First-principles data

Task: estimate the HISS result for a (100) slab of orthorhombic Ca2 Hf1 O4 [Pbam] (11.4 Å film).
Answer: ionization potential 7.17 eV

Q: What does PBEsol give for a (100) slab of tetragonal F2 O3 Sr2 Ti1 [P4/nmm] (3.8 Å film)?
A: The ionization potential is 6.19 eV.

Task: estimate the HISS result for a (110) slab of orthorhombic Co2 Rb2 Rh1 S4 [Fmmm] (9.8 Å film).
Answer: ionization potential 4.47 eV

Q: What does r2SCAN+D3(BJ) give for a (100) slab of monoclinic ordered In0.6Ga0.4As [C2] (9.4 Å film) (remark: doubtful: the cells may differ in a second way, such as a distortion that only some of them made, so their differences needn't come from the stated change)?
A: The ionization potential is 5.07 eV.

Q: What does sX-LDA give for a (10-10) slab of hexagonal Cs1 I3 Mg1 [P6_3/mmc] (7.0 Å film)?
A: The ionization potential is 5.96 eV.

In experiments on Cd1 Te1 (F-43m), the ionisation energy is 5.9 eV (sum of gap and electron affinity).
Q: What does PBEsol give for a (010) slab of orthorhombic Cd1 Te1 [Pbca] (13.8 Å film)?
A: The ionization potential is 5.38 eV.

Task: estimate the HISS result for a (101) slab of tetragonal GdNbO4 (14.2 Å film).
Answer: ionization potential 6.93 eV

Task: estimate the sX-LDA result for a (010)-oriented slab of O6 Sr1 Ta2 (about 8 Å thick (on the ordered crystal's own axes), with Sb for the outermost Ta).
Answer: ionization potential 8.06 eV

Task: estimate the HSE06+D3(BJ) result for a sheet of HfSn2S4Se2 [C2/m] (3 layers).
Answer: ionization potential 6.63 eV

Task: estimate the BEEF-vdW result for a (110) slab of monoclinic F5 Ni1 Y1 [C2/c] (10.1 Å film) (remark: not the ground state).
Answer: ionization potential 7.65 eV

Q: What does r2SCAN+rVV10 give for an isolated sheet of monoclinic ordered Hf0.5Zr0.5Se1.5Te0.5 [C2/m] (3 layers)?
A: The ionization potential is 5.40 eV.

Experiment gives CuSbS2 (Pnma) an ionisation energy of 4.98 eV (surface cleaned in vacuo, no thermal treatment, Sb- and S-rich surface, XPS).
Q: What does HSE06 give for the (110) surface of CuSbS2 [C2/c] (4.9 Å film) (remark: doubtful: this k-mesh is coarse for a metal)?
A: The ionization potential is 5.47 eV.

Q: What does LDA give for the (11-20) surface of Al5PAsSb3 [R3m] (6.3 Å film)?
A: The ionization potential is 5.12 eV.

Task: estimate the r2SCAN+D3(BJ) result for an isolated sheet of monoclinic Cl6 Hg1 Pt1 [C2/m] (1 layer).
Answer: ionization potential 6.98 eV

Q: What does r2SCAN+D3(BJ) give for a (010) slab of monoclinic ordered Cd0.4Zn0.6Se0.4Te0.6 [Cm] (8.6 Å film)?
A: The ionization potential is 5.68 eV.

Q: What does HSE06 give for a (001) slab of orthorhombic Ag2 Ra1 Se4 Si1 [I222] (12.5 Å film)?
A: The ionization potential is 5.26 eV.

Q: What does PBEsol give for a (100) slab of orthorhombic B1 Ga2 N3 [Imm2] (8.8 Å film)?
A: The ionization potential is 5.45 eV.

Q: What does PBEsol give for a (100) slab of orthorhombic Al1 Cs1 H2 [Cmcm] (5.9 Å film)?
A: The ionization potential is 1.96 eV.

Task: estimate the SCAN result for the (010) surface of KO3I [P21/m] (9.6 Å film).
Answer: ionization potential 6.71 eV

Task: estimate the r²SCAN result for a (110) slab of chalcopyrite LiAlTe2 (11.2 Å film).
Answer: ionization potential 5.94 eV

Q: What does HISS give for a (010) slab of monoclinic S6 Sn5 [C2/m] (11.2 Å film)?
A: The ionization potential is 5.46 eV.

Q: What does PBEsol+D3 give for the (11-20) surface of Zn2In2O5 [R3m] (6.9 Å film)?
A: The ionization potential is 5.80 eV.

Task: estimate the PBEsol result for a (11-20) slab of rhombohedral ordered Mg0.25Hg0.5Zn0.25Te [R3m] (11.3 Å film).
Answer: ionization potential 5.10 eV

Task: estimate the HSE06 result for a (11-20) slab of rhombohedral La2 Li1 O6 Ta1 [R-3] (8.5 Å film) (remark: doubtful: the cells may differ in a second way, such as a distortion that only some of them made, so their differences needn't come from the stated change).
Answer: ionization potential 7.20 eV

Task: estimate the LDA result for an isolated sheet of monoclinic Sb1 Sc1 Se2 Te1 [Cm] (1 layer) (remark: doubtful).
Answer: ionization potential 5.05 eV

Q: What does optB88-vdW give for a (010) slab of monoclinic Ba3 Bi4 In2 [C2/m] (7.4 Å film)?
A: The ionization potential is 3.60 eV.

As measured, S2 Zr1 (P-3m1) has an ionisation energy of 6.9 eV (single crystal, (001) face, photoemission threshold).
Task: estimate the LDA result for an isolated sheet of rhombohedral S2 Zr1 [R-3m] (3 layers).
Answer: ionization potential 6.49 eV

Q: What does PBEsol give for a (100)-oriented slab of Ba2 H1 I1 O1 (about 12 Å thick (on the ordered crystal's own axes), with Sr for the outermost Ba)?
A: The ionization potential is 4.98 eV.

Task: estimate the HSE03 result for a (100) slab of orthorhombic O2 Sr1 Zn1 [Pnma] (14.5 Å film).
Answer: ionization potential 5.79 eV

Q: What does HSE06 give for a (010) slab of orthorhombic BiVO4 (17.8 Å film)?
A: The ionization potential is 8.35 eV.

Q: What does MS-PBEl give for the (11-20) surface of KIrS2 [P-3m1] (11.0 Å film)?
A: The ionization potential is 3.18 eV.

Q: What does rVV10 give for an isolated sheet of rhombohedral Ge6 Se8 Sn1 [R-3] (1 layer)?
A: The ionization potential is 5.65 eV.